SnHf2SiO8 in Cmmm; PBEsol; bulk modulus 226 GPa
InNbO4 in I41md; r²SCAN (remark: without LO-TO splitting); maximum zone-center phonon frequency (no LO-TO splitting) 810 1/cm; vs expt.: InNbO4 (P2/c): highest zone-centre phonon 817 cm⁻¹ (powder, Raman spectroscopy)
LiTlS in P3m1; LDA; me* 0.45 m_0
IBr in Cmcm, on the lattice of ICl; r2SCAN+D3(BJ) (remark: without LO-TO splitting); maximum zone-center phonon frequency (no LO-TO splitting) 192 1/cm
epsilon1-Cu3Ge, +1.5% biaxial strain in the (001) plane; HSE06 (remark: doubtful); strain energy per atom 3.225 meV/atom
LaH2Br in R-3m, at 1.5 GPa; r2SCAN+D3(BJ); calculated lowest direct bandgap 3.201 eV
KGaSnSeS3 in P1; LDA; formation energy per atom -0.77 eV/atom
Sc2ZnSb in Amm2, on the lattice of Y2ZnSb; r²SCAN; ρ(300 K) 67.4 μΩ cm
Ti2V2Au in I4/mmm; MACE-MPA-0 (machine-learned potential) (remark: without LO-TO splitting); maximum zone-center phonon frequency (no LO-TO splitting) 205 1/cm
Fe3GaSi2 in P6/mmm, -1.6% biaxial strain in the (0001) plane; r2SCAN+SOC; average DOS within approximately ±0.4 eV of the Fermi level 0.336 states/eV per atom; largest single-site spin moment (m_max) 1.930 Bohr magnetons; magnitude of the largest atomic orbital magnetic moment 0.041 Bohr magnetons
KCe2FeO6 in R-3; PBEsol+SOC (remark: doubtful: the run may have ended in a false, metastable or unconverged electronic or spin state); calculated E_gap 0.00 eV
WTiC2 in R-3m; r²SCAN; volume per atom 10.2 Å³ per atom